Simulation summary

We ran PET-OMAD-S (machine-learned potential) on diamond cubic tin ([001] axis strained uniaxially by -1.6%) and found that its average volume per atom is 34.6 A^3/atom. In the lab, unstrained Sn (Fd-3m) shows a volume of 34.19 Å³/atom (diffraction).